Simulation summary

According to rev-vdW-DF2, a substitutional Ga impurity at the Ge site in trigonal PtGeSb2Te5 (space group P3m1) (site fraction 1/4) has a mean density of states in a window of roughly ±0.4 eV centred on E_F of 0.507 states/eV per atom.
At the GLLB-SC level, monoclinic KSb2 (space group C2/m) shows a calculated E_g^dir of 1.206 eV.
According to PBEsol, a (110) slab of zincblende CdSe (6.5 Å slab) has an E_vac − E_CBM of 4.2 eV. Measurements on CdSe (P63mc) find an electron affinity of 4.95 eV (approximate value).
According to SevenNet-0 (machine-learned potential), monoclinic HfTa2Nb3N6 (space group Cm) has a formation energy from the elements of -1.2 eV/atom.
According to PBEsol, the (110) surface of MnAu4 (space group I4/m) (9.1 Å film) has a WF of 5.0 eV.
According to r2SCAN, tetragonal NdAu2Si2 (space group I4/mmm) (remark: not the ground state) has a mean density of states in a window of roughly ±0.2 eV centred on E_F of 0.670 states/eV per atom, a spin polarisation near the Fermi level of 60.15 % and a largest atomic spin magnetic moment of 2.837 μB.
According to LDA, a sheet of ZrTe2 (space group P-3m1) (1 layer) has a formation energy from the elements of -0.8 eV/atom.
According to PBE+D3(BJ), a 2D sheet of 3R-MoS2 (space group R3m) (4-layer) (remark: doubtful) has an E_vac − E_CBM of 4.2 eV. When MoS2 (P63/mmc) is measured, the electron affinity is 4 eV.
According to PBEsol, a (100) slab of tetragonal CsRbSe (space group P4/nmm) (5.7 Å slab) has a mean NN distance of 3.365 Å, a separation of the film's two opposite outermost atomic planes of 3.267 Å and a minimum distance between any two atoms of 3.296 Å.
According to r2SCAN+rVV10, a substitutional Mn impurity at the Ti site (site 3 of 3) in trigonal Ti3VAl2C2 (space group P3m1) (site fraction 1/12) has a substitution energy E_sub of 1.4 eV.
At the r2SCAN level, the (110) surface of Ge3Sn (space group C2/m) (11.9 Å film, hydrogen-capped) shows an ionization potential (IP) of 4.5 eV.
At the LDA level, a neutral Se-on-W antisite (site 1 of 4) in trigonal ordered WS0.25Se1.75 (space group P3m1) (supercell of 36 atoms) shows a total magnetization of the cell of 0.001 μB and a largest atomic spin magnetic moment of 0.000 μB.
At the PBEsol level, a (0001) slab of C40 TaSi2 (13.2 Å slab) shows a WF of 4.3 eV. In the lab, TaSi2 (P6222) shows a work function of 4.71 eV (298 K).
According to HSE06, the (110) surface of Na3Bi (space group Fm-3m) (13.4 Å film) has an E_vac − E_CBM of 3.5 eV.
According to PBEsol, the (010) surface of MgLa2TiO6 (space group P21/c) (5.6 Å film) has a surface energy per unit area of 1.1 J/m2.
At the r2SCAN level, orthorhombic PdSn4 (space group Ccce) shows a ρ of 7.978 g/cm³, a mean NN distance of 2.800 Å, a unit cell dimension a of 6.483 Å, a b-axis length of 11.67 Å, a c-axis length of 6.398 Å and an average bond length from Pd to its 8 closest atoms of 2.808 Å. When it is measured, a = 6.441 Å (298 K, Bond X-ray diffractometry, on the paper's own axes).
At the PBE+D4 level, a neutral Bi vacancy (site 2 of 3) in a sheet of Bi3SbSe6 (20-atom cell) (remark: doubtful) shows a total magnetization of the cell of 0.000 μB and a largest atomic spin magnetic moment of 0.000 μB.
At the PBE+D3(BJ) level, a 2D sheet of rhombohedral Sb2S3 (space group R-3m) (1L nanosheet) shows a cleavage energy E_cl of 0.4 J/m2.
According to PBEsol, trigonal Cs2PtC2 (space group P-3m1) (remark: doubtful) has a relative permittivity ε_r (electronic contribution, averaged over directions) of 6.955.
At the PBE level, a substitutional In impurity at the Si site in trigonal Zr3Cu4Si2 (space group P31m) (site fraction 1/6) shows a substitution energy E_sub of 2.0 eV.
According to WC, rocksalt ScAs (space group Fm-3m) has a mean density of states in a window of roughly ±0.4 eV centred on E_F of 0.152 states/eV per atom.
At the PBEsol level, Fe2Te3S (space group Pm) shows a formation energy from the elements of -0.3 eV/atom.
According to PBEsol, a substitutional Cl impurity at the O site in cubic Ba2ZrSnO6 (space group Fm-3m) (site fraction 1/24) (remark: doubtful: it includes the strain energy of another functional's geometry) has a substitution energy E_sub of 5.3 eV.
According to HSE06, a neutral O vacancy (site 2 of 3) in KLaTi2O6 (space group Amm2) (40-atom cell) (remark: doubtful: the moment doesn't fit the electron count, so bands are partly filled on this k-mesh) has a calculated largest spacing between adjacent energy levels near the Fermi level of 3.000 eV, a calculated energy of the lowest unoccupied state relative to the highest occupied state of 0.000 eV, a total magnetization of the cell of 1 μB and a largest atomic spin magnetic moment of 0.079 μB.